formula	symmetry	system	functional	result	expt.
spinel cadmium chromium sulfide	Fd-3m	-	PBE	largest spin moment on one atom 2.748 μB	ordered moment 3 μB (normal cubic spinel, single crystal, for Cr, 2 K, SQUID magnetometry)
MgCr4O8	F-43m	-	revPBE	largest spin moment on one atom 2.094 μB	-
yavapaiite-type BaMoP2O8	-	uniaxial strain ε = +2% along [001]	PBEsol	largest spin moment on one atom 1.669 μB; energy relative to the unstrained cell 1.212 meV/atom; uniaxial stress, positive in tension 1.597 GPa	BaMoP2O8 (C2/m): ordered moment 1.42 μB (for Mo, with a calculated covalent form factor, at 1.5 K, by neutron diffraction, on a powder)
LaGdCuO4	I4mm	-1.5% biaxial strain in the (001) plane	PBE	largest spin moment on one atom 6.765 μB; energy relative to the unstrained cell 7.269 meV/atom; mean in-plane stress, positive in tension -5.471 GPa	-
CoCr3O7	R-3	-	PBE+U	largest spin moment on one atom 2.750 μB	-
Sr3ScCrO6	R-3c	-	PBE+U	largest spin moment on one atom 2.880 μB	-
CdGeCrO4	Pnma	-	r2SCAN	largest spin moment on one atom 3.650 μB	-
CuNi2O4	Fd-3m	(001) plane strained biaxially by -0.8%	PBEsol	largest spin moment on one atom 0.252 μB; energy relative to the unstrained cell 0.550 meV/atom	-
Rb3VO3	P2_1/c	-	r2SCAN	largest spin moment on one atom 1.650 μB	-
B20 manganese monosilicide	-	-	HSE06	largest spin moment on one atom 1.312 μB	ordered moment 0.4 μB (B20, for Mn, approximate, helical ordered state)
PdNiAg2	Pmmm	ferromagnetic (010) planes stacked antiferromagnetically	PBEsol	largest spin moment on one atom 0.470 μB	-
Sr4Cr2O7	Cmce	-	PBE+U	largest spin moment on one atom 2.900 μB	-